DFT results

Task: estimate the LAK result for AlTaO4 (space group Pbcn) (remark: doubtful: it includes the strain energy of another functional's geometry).
Answer: formation energy -3.30 eV per atom

Q: What does DFT (r2SCAN) give for V2Nb3CN4 (space group Amm2) ((010) in-plane biaxial strain of +1.5%)?
A: The lattice constant a is 2.833 Å, the lattice constant b is 2.875 Å, the lattice constant c is 25.32 Å, the density is 7.227 g/cm³, the mean distance to the nearest neighbour is 2.177 Å and the shortest distance from Nb to its first shell of neighbours is 2.195 Å.

Q: What does DFT (PBE) give for Mg2CdBiCl3 (space group P4/mmm)?
A: The density is 4.299 g/cm³, the mean distance to the nearest neighbour is 2.806 Å, the lattice constant a is 5.736 Å, the lattice constant c is 5.592 Å and the mean distance from the Bi site to its 6 nearest neighbours is 2.844 Å.

Q: What does DFT (PBEsol) give for marcasite-type FeP2 (space group Pnnm) (+3% biaxial strain in the (001) plane)?
A: The longest distance from Fe to its first shell of neighbours is 2.284 Å and the strain normal to the (001) plane is -1.230 %.

Task: estimate the rev-vdW-DF2 result for PtVS4 (space group P-3m1).
Answer: density 5.732 g/cm³, mean distance to the nearest neighbour 2.389 Å, lattice constant a 3.441 Å, lattice constant c 10.57 Å and mean distance from the V site to its 6 nearest neighbours 2.402 Å

As measured, unstrained NbO2 (I41/a) has a volume of 11.59 Å³/atom (diffraction).
Task: estimate the MACE-MPA-0 (machine-learned potential) result for NbO2 (space group Pbca) ((001) in-plane biaxial strain of -1%).
Answer: volume 11.2 Å³ per atom

Task: estimate the rSCAN result for CrTe2 (space group Pa-3) (remark: doubtful: differences from other cells or methods may come from unequal k-meshes, smearings or other settings).
Answer: spin polarisation near the Fermi level 10.78 %

Q: What does PBE0 give for Cd5PbS2Se4 (space group Cm)?
A: The calculated smallest direct gap is 2.874 eV.

Q: What does HSE06@PBE give for Ga3In5Te8 (space group C2)?
A: The calculated smallest direct gap is 0.710 eV.

Q: What does SevenNet-0 (machine-learned potential) give for Mo6PbS8 (space group R-3) (+3% biaxial strain in the (0001) plane, other dimensions held)?
A: The energy relative to the unstrained cell is 9.973 meV/atom and the mean in-plane stress, positive in tension is 2.458 GPa.

Q: What does DFT (PBEsol) give for SnZnO2 (space group P3m1) (at 12 GPa)?
A: The density of states within about 0.2 eV of the Fermi level is 0.169 states/eV per atom, the mean Fermi velocity is 4.582 10⁵ m/s and the enthalpy relative to the R-3m structure is -5.41 meV/atom.

Task: estimate the DFT (PBE) result for AlGaN2 (space group P3m1).
Answer: energy relative to the Cm order with 56% unlike pairs 3.937 meV/atom

Q: What does SevenNet-l3i5 (machine-learned potential) give for InAuCu2 (space group F-43m) (at 12 GPa)?
A: The lowest optical phonon at the zone centre (negative if imaginary) is 102.0 cm⁻¹.

Task: estimate the PBE+D3(BJ) result for Mo2NbTaS8 (space group Imm2) ((010) in-plane biaxial strain of -1%) (remark: doubtful).
Answer: density of states within about 0.4 eV of the Fermi level 0.342 states/eV per atom

Task: estimate the PBE+D3(BJ) result for MoW3Te8 (space group Pm) (at 2 GPa).
Answer: longest distance from W to its first shell of neighbours 2.847 Å and change in volume -3.661 %

Task: estimate the r2SCAN+rVV10 result for SnO2 (space group Pbcn) (keeping the TiO2 lattice).
Answer: hole mass (harmonic mean over directions) 1.907 m_e

Q: What does SevenNet-0 (machine-learned potential) give for Pb3Sr (space group Pm-3m) ((001) in-plane biaxial strain of -2%)?
A: The energy relative to the unstrained cell is 2.940 meV/atom and the mean in-plane stress, positive in tension is -0.760 GPa.

Task: estimate the DFT (PBEsol) result for CoAl (space group R-3m).
Answer: volume 12.0 Å³ per atom

Q: What does DFT-LDA give for Zn2NaGe2 (space group I4/mmm) (under uniaxial strain of -2% in the [001] direction)?
A: The volume is 17.7 Å³ per atom.

Q: What does PET-OMat-S (machine-learned potential) give for a two-dimensional crystal of AsP (-0.75% equibiaxial in-plane strain)?
A: The energy relative to the unstrained cell is 0.951 meV/atom and the mean in-plane stress, positive in tension is -0.501 N/m.

Experimentally, Cu2Se (F-43m) at ambient pressure has a volume of 16.60 Å³/atom (diffraction).
Q: What does DFT (PBE) give for Cu2Se (space group Pn-3m) (at 4.5 GPa)?
A: The volume is 22.5 Å³ per atom.

Q: What does GW (G0W0 from PBE) give for SnHfO4 (space group Cmmm) ((001)-plane biaxial strain: +1%, cell clamped out of plane)?
A: The calculated band gap is 3.74 eV.

In experiments on Ge (Fd-3m), the volume is 22.64 Å³/atom (298 K, diffraction).
Q: What does GFN1-xTB (tight binding) give for 4H-Ge?
A: The volume is 24.4 Å³ per atom.

Task: estimate the BLYP result for rock-salt HfN.
Answer: density of states within about 0.2 eV of the Fermi level 0.328 states/eV per atom and mean Fermi velocity 10.28 10⁵ m/s

Q: What does DFT-LDA give for CdPbSeTe (space group R3m) (remark: without LO-TO splitting)?
A: The highest zone-center phonon is 138 cm⁻¹.

Q: What does DFT (PBE) give for Ru4NbTa3 (space group I4/mmm) (at 8 GPa)?
A: The density of states within about 0.2 eV of the Fermi level is 0.855 states/eV per atom.

Q: What does r2SCANh give for AlSc3N4 (space group C2/m) (shear strain of +6.75% between the [100] and [010] directions)?
A: The calculated smallest direct gap is 2.442 eV.

Task: estimate the PET-MAD-S 1.6 (machine-learned potential) result for WS3 (space group P6/mmm).
Answer: elastic constant C44 18.08 GPa

Q: What does PBEsol+U give for FeAsI (space group Pmn2_1)?
A: The transverse speed of sound in a polycrystal is 2.943 km/s and the elastic Debye temperature is 362.4 K.

Task: estimate the DFT (PBE) result for Al3PAs2 (space group Imm2) (+2% [100] uniaxial strain, lateral dimensions fixed).
Answer: lowest optical phonon at the zone centre (negative if imaginary) 98.65 cm⁻¹ and mean electronic relative permittivity 9.170

Q: What does PBE+U give for InCoNa2F7 (space group Ima2)?
A: The lattice constant a is 10.72 Å, the lattice constant b is 7.763 Å and the lattice constant c is 7.536 Å.

Task: estimate the DFT (PBEsol) result for RbYOTe (space group Pmm2).
Answer: volume 32.6 Å³ per atom